DFT results

## NiPS3 [C2/m], +1% biaxial strain in the (001) plane
LDA results
net magnetic moment μ: 0.00 μB per atom

## berlinite AlPO4 [P3121]
GGA-PBE results
density ρ: 2.456 g/cm^3
average nearest-neighbor distance: 1.577 Å
cell parameter a: 5.058 Å
unit cell dimension c: 11.17 Å
mean distance d_avg of the 4 nearest atoms from the Al site: 1.755 Å
experiment: density = 2.56 g/cm³ (trigonal, single crystal, 298 K), a = 4.942, c = 10.97 Å (berlinite, α-quartz type)

## Ga2AlAs3 [P3m1]
LDA results
remark: without LO-TO splitting
highest-frequency Γ mode without LO–TO splitting: 372 1/cm

## Rb2ScAgBr6 [Fm-3m], +3% biaxial strain in the (111) plane
GGA-PBE results
reciprocal of the direction-averaged inverse hole effective mass: 0.709 mₑ
E(ε) − E(0): 5.553 meV atom⁻¹
average in-plane stress (tensile positive): 0.841 GPa

## PbFCl-type ZrOS, +1% uniaxial strain along [110]
GW (G₀W₀@PBE) results
calculated E_gap: 1.56 eV

## ZnCuSn2O6 [Cm]
GGA-PBE results
cell parameter a: 11.49 Å
b lattice parameter: 3.266 Å
unit cell dimension c: 7.951 Å
density ρ: 5.587 g/cm^3
average nearest-neighbor distance: 2.000 Å
cell angle beta (conventional cell): 112.9 degrees

## HfNbCN [P3m1]
PW91 results
volume per atom: 11.6 Å3/atom

## Al2NP [P3m1], -1.2% biaxial strain in the (10-10) plane
PET-MAD-S 1.6 (machine-learned potential) results
volume per atom: 14.7 Å3/atom

## MoPtNiAl3 [Amm2], +2.4% uniaxial strain along [100], other dimensions held
LDA results
near-Fermi-level density of states (DOS, window half-width ≈ 0.2 eV): 0.629 states/eV per atom

## NaPO3 [R3m]
rev-vdW-DF2 results
remark: without LO-TO splitting
highest-frequency Γ mode without LO–TO splitting: 1208 1/cm

## WMo6C7 [P-6m2]
MACE-MPA-0 (machine-learned potential) results
volume per atom: 10.3 Å3/atom

## tetragonal CsO2
LDA results
remark: without LO-TO splitting
highest-frequency Γ mode without LO–TO splitting: 1204 1/cm
experiment: highest zone-centre phonon = 1134 cm⁻¹ (powder, 295 K, Raman)

## RuCo2PtAl4 [Cmmm]
revPBE results
near-Fermi-level density of states (DOS, window half-width ≈ 0.2 eV): 0.363 states/eV per atom

## Ca2NF [P-3m1]
GW (G₀W₀@PBEsol) results
calculated E_g (direct): 2.496 eV

## PtAu [R-3m]
r²SCAN results
near-Fermi-level density of states (DOS, window half-width ≈ 0.2 eV): 0.529 states/eV per atom
mean Fermi speed: 6.983 10⁵ m/s

## GeSi2C3 [P63mc]
PET-MAD-S 1.6 (machine-learned potential) results
volume per atom: 10.9 Å3/atom

## ordered Ta0.5Nb0.5Ru [P4/mmm], +1.6% biaxial strain in the (001) plane, other dimensions held
rev-vdW-DF2 results
near-Fermi-level density of states (DOS, window half-width ≈ 0.2 eV): 0.907 states/eV per atom
mean Fermi speed: 3.728 10⁵ m/s

## GeZrTi2O8 [Cmm2]
GGA-PBEsol results
E_form: -2.85 eV per atom

## CdZnTe2 [P3m1]
PBE+D3(BJ) results
bulk elastic modulus: 47 GPa

## β-quartz SiO2, +2% biaxial strain in the (0001) plane, other dimensions held
BKS (force field) results
E(ε) − E(0): 12.07 meV atom⁻¹
average in-plane stress (tensile positive): 6.802 GPa

## ordered Ge0.75Si0.25O2 [C2/m], +1% uniaxial strain along [001]
r²SCAN results
distance from Ge to its farthest first-shell neighbor: 1.922 Å
mean transverse normal strain: -0.313 %

## Ga2Al2PAs3 [Cm], -1% uniaxial strain along [100]
GFN1-xTB (tight binding) results
E(ε) − E(0): 0.690 meV atom⁻¹
uniaxial tensile stress (negative in compression): -0.993 GPa

## LiBiO3 [R-3]
GGA-PBEsol results
CBM effective mass: 0.35 mₑ

## Zr2Nb3C2N3 [I4mm]
r²SCAN results
near-Fermi-level density of states (DOS, window half-width ≈ 0.2 eV): 0.348 states/eV per atom

## Mo4S3Se3Te2 [P3m1]
PBE+D3(BJ) results
E_form: -0.67 eV per atom

## Sb2TiAlO6 [Pmm2]
WC results
near-Fermi-level density of states (DOS, window half-width ≈ 0.2 eV): 0.196 states/eV per atom
spin polarization near E_F: 53.72 %
largest atomic spin magnetic moment: 0.439 μB

## Ru2C3 [P63/mmc], on the lattice of Ru2B3
PW91 results
near-Fermi-level density of states (DOS, window half-width ≈ 0.2 eV): 0.691 states/eV per atom

## Ru5Ir [P-6m2], +1.6% uniaxial strain along [1-100]
GGA-PBEsol results
E(ε) − E(0): 5.216 meV atom⁻¹
uniaxial tensile stress (negative in compression): 8.284 GPa

## Ag [Fm-3m]
MEAM (force field) results
volume per atom: 16.9 Å3/atom
experiment: volume = 17.06 Å³/atom (diffraction)

## ordered W0.5Mo0.5O3 [P4/mmm]
MACE-MPA-0 (machine-learned potential) results
elastic stiffness constant C44: 63.18 GPa

## BeZnO2 [Pmn21], -3% biaxial strain in the (001) plane, other dimensions held
mBJ results
calculated E_gap: 4.17 eV

## TaMoCN [P3m1]
GGA-PBEsol results
volume per atom: 10.5 Å3/atom